compound	symmetry	system	theory	remark	result	experiment
BaCu2PbTe4	Imma, No. 74	-	HSE06	-	density of states within about 0.4 eV of the Fermi level 0.156 states/eV per atom	-
LiLa2NbO6	P21/c	(010) surface, 8.6 Å film	HSE06	-	mean distance to the nearest neighbour 2.010 Å; distance between the film's outermost nuclei 7.849 Å; shortest distance between two atoms 1.845 Å	-
rock-salt TmAs	Fm-3m	-	r2SCAN	-	volume 24.1 Å³/atom	volume 23.28 Å³/atom (diffraction)
chalcopyrite As2GeZn	I-42d, No. 122	Ta replacing Zn (TaZn), site fraction 1/8	WC	doubtful: the moment doesn't fit the electron count, so bands are partly filled on this k-mesh	net spin moment of the cell 1.534 μB; largest spin moment on one atom 0.838 μB	-
Mo2NdO8Tl	P4/nnc, No. 126	-	PBEsol	-	energy of formation -2.24 eV/atom	-
AcBrO	P4/nmm, No. 129	(100) facet, 8.5 Å thick film	r2SCAN	-	ionization energy 5.73 eV	-
CoLiO4P	C2/c, No. 15	neutral Li antisite on the P site (LiP), supercell of 42 atoms	r²SCAN50	-	theoretical widest gap near the Fermi level 6.531 eV; theoretical gap between filled and empty levels 6.531 eV; net spin moment of the cell 22 μB; largest spin moment on one atom 3.289 μB	undoped CoLiO4P (Pnma): optical gap 4.6 eV (powder, main absorption edge in diffuse reflectance)
Cu3InSe4	I-42m, No. 121	(100) facet, 14.0 Å thick film	r²SCAN+D4	doubtful: it includes the strain energy of another functional's geometry	surface energy 0.87 J/m2	-
Cu5Ni3Pt2	P-6m2, No. 187	Au replacing Ni (AuNi) (site 2 of 2), 16.7% Au-doped	HISS	doubtful	spin polarisation near the Fermi level -3.86 %; net spin moment of the cell 5.278 μB	-
Ga3InSb4	Pm, No. 6	Ge replacing Ga (GeGa) (site 2 of 3), site fraction 1/12	MACE-MPA-0 (machine-learned potential)	-	substitution energy 0.81 eV	-
CPbTi2	C2/m, No. 12	-	PET-MAD-S 1.6 (machine-learned potential)	-	bulk modulus 121 GPa	-
IrOTi3	Cmcm, No. 63	Ru replacing Ir (RuIr), site fraction 1/6	r²SCAN+rVV10	doubtful: it includes the strain energy of another functional's geometry	substitution energy 0.72 eV	-
GeMg4Rh2Sn	P-6m2, No. 187	(11-20) facet, 6.6 Å thick film	HSE06	doubtful: it includes the strain energy of another functional's geometry	surface energy 1.14 J/m2	-
AgBaZn2	R3m, No. 160	-	PBEsol	without LO-TO splitting	top optical phonon 181 cm-1	-
AuP5Sr8	I-4, No. 82	-	r2SCAN	-	theoretical widest gap near the Fermi level 1.300 eV; theoretical gap between filled and empty levels 1.300 eV	-
rock-salt GaTe	Fm-3m	(110) surface, 4.1 Å film	MACE-MPA-0 (machine-learned potential)	-	surface energy 0.16 J/m2	-
ClCuSeTe	P21/c, No. 14	free-standing 2D crystal, 1 layer thick	rVV10	-	hole mass (harmonic mean over directions) 0.822 m_e	-
AgIr3Sn4Sr2	P-4m2, No. 115	Cu replacing Ag (CuAg), site fraction 1/4	HSE06	-	substitution energy -0.17 eV	-
Al5CoMn4	P4/mmm, No. 123	(110) facet, 3.9 Å thick film	PBEsol+DMFT	-	theoretical band gap 0.00 eV	-
AuPdSc2	P4/mmm, No. 123	-	r2SCAN	-	lattice constant a 3.337 Å; lattice constant c 6.692 Å	-
Mn2Co21B6	Fm-3m	-	HSE06	doubtful: it includes the strain energy of another functional's geometry	energy of formation -0.10 eV/atom	-
Ag2MgSn	P4/mmm, No. 123	Pb replacing Sn (PbSn), site fraction 1/8	PBEsol	-	substitution energy 0.44 eV	-
Al2C5Hf2Ti2	R-3m, No. 166	neutral missing Ti atom (VTi), supercell of 33 atoms	PBEsol	-	density of states within about 0.4 eV of the Fermi level 0.201 states/eV per atom	-
AuOSc3	I4/mcm, No. 140	neutral missing O atom (VO), supercell size: 30 atoms, reference: pure elements	MACE-MPA-0 (machine-learned potential)	-	defect formation energy 6.84 eV	-
CoNiCu3	I4mm	(110) surface, 7.0 Å film	EAM (force field)	-	surface energy 1.70 J/m2	-
AlAs4Ga5P2	Cm, No. 8	-	HSE06	-	theoretical band gap 1.92 eV	-
Ca2RuSi2	C2/m, No. 12	Ge replacing Si (GeSi) (3-fold site), site fraction 1/12	vdW-DF3-opt1	-	density of states within about 0.4 eV of the Fermi level 0.535 states/eV per atom	-
LaScFe2O6	R3	neutral La vacancy, 40-atom cell, from the pure elements	AM05	doubtful: it includes the strain energy of another functional's geometry	defect formation energy 7.93 eV	-
HfSiW	Pnma, No. 62	Al replacing W (AlW), site fraction 1/8	r2SCAN	-	density of states within about 0.4 eV of the Fermi level 0.363 states/eV per atom	-
AuIrRhZn3Zr3	P3, No. 143	Ag replacing Ir (AgIr), site fraction 1/6	N12	doubtful: it includes the strain energy of another functional's geometry	substitution energy 1.74 eV	-
F8Zn2Zr	C2/m, No. 12	(001) facet, 4.3 Å thick film	HSE06	-	theoretical band gap 7.13 eV	-
SiTi2	P-62m, No. 189	(10-10) facet, 17.7 Å thick film	HSE06	doubtful: it includes the strain energy of another functional's geometry	surface energy 2.58 J/m2	-